Computed values

Measurements on unstrained YN (Fm-3m) find a smallest direct gap of 1.45 eV (powder, optical absorption edge). When YN (P63/mmc) (+3% shear strain between [1-100] and [11-20]) is calculated with DFT (LDA), the computed Eg^dir is 0.778 eV.

When trigonal SrRuIrO6 (P312, no. 149) is calculated with DFT (PBEsol) (remark: without LO-TO splitting), the maximum zone-center phonon frequency (no LO-TO splitting) is 652 cm^-1.

When tetragonal LaEuPo2 (P4/mmm, no. 123) (+0.75% shear deformation between [001] and [100]) is calculated with DFT (PBEsol), the density of electronic states g(E) within roughly 0.2 eV on either side of the Fermi level is 0.507 states/eV per atom, the average Fermi velocity is 5.369 10⁵ m/s, the spin polarization near EF is 15.60 %, the max. atomic spin moment ms is 6.885 μ_B, the E_strained − E_unstrained is 0.072 meV per atom and the shear stress τ is 0.086 GPa.

We ran DFT (PBEsol) on TaIrSn (F-43m) and found that its C44 is 86.49 GPa, its VRH Poisson's ratio is 0.322, its longitudinal wave velocity of the polycrystalline aggregate is 4.683 km/s, its polycrystalline shear wave velocity is 2.401 km/s and its Debye characteristic temperature from elastic data is 297.2 K.

We ran DFT (PBEsol) on rhombohedral CaIn2PbI6 (R3, no. 146) and found that its incompressibility is 18 GPa.

We ran DFT (r2SCAN) on tetragonal CaC4S4 (I41/amd, no. 141) (remark: doubtful) and found that its harmonic average of the effective mass of holes over crystal directions is 1.831 mₑ.

We ran r2SCAN+rVV10 on Ge5SnS5Te (P3m1) (remark: doubtful: it relaxed to a cell whose proportions differ from the given one's by over 8%) and found that its min. optical phonon freq. at Γ (imag. as negative) is 16.25 cm^-1.

When rhombohedral InGa6P7 (R3m, no. 160) is calculated with DFT (r2SCAN), the mean atomic volume is 21.0 Å^3/atom.

We ran GAM on tetragonal YPt3Ge (P4mm, no. 99) and found that its heat of formation is -0.68 eV atom⁻¹.

When rhombohedral Mg2Zn3Al (R-3m, no. 166) (+0.8% (0001) biaxial strain) is calculated with DFT (PBEsol), the mean atomic volume is 16.8 Å^3/atom.

As measured, AgGaTe2 (I-42d) has a formation enthalpy of -119.6 kJ/mol (298 K, EMF). When AgGaTe2 (R-3m) is calculated with r2SCAN+D4, the heat of formation is -0.16 eV atom⁻¹.

In the lab, KTaO3 (cubic perovskite, Pm-3m) shows a Debye temperature of 594 K (from elastic constants). We ran DFT (PBEsol) on orthorhombic KTaO3 (Cmmm, no. 65) and found that its Debye characteristic temperature from elastic data is 434.4 K.

We ran DFT (r2SCAN) on GaVO4 (P2/c) and found that its average electron effective mass is 1.58 mₑ.

We ran DFT (PBEsol) on tetragonal ordered NbNiSi0.25Ge0.75 (I4mm, no. 107) and found that its mean atomic volume is 13.9 Å^3/atom.

We ran hybrid DFT (HSE06) on tetragonal ordered Ga0.5Al0.5Sb (P-4m2, no. 115) and found that its computed Eg^dir is 1.191 eV.

When orthorhombic Ba3SeTe2 (Immm, no. 71) is calculated with PET-OMat-S (machine-learned potential), the mean atomic volume is 42.1 Å^3/atom.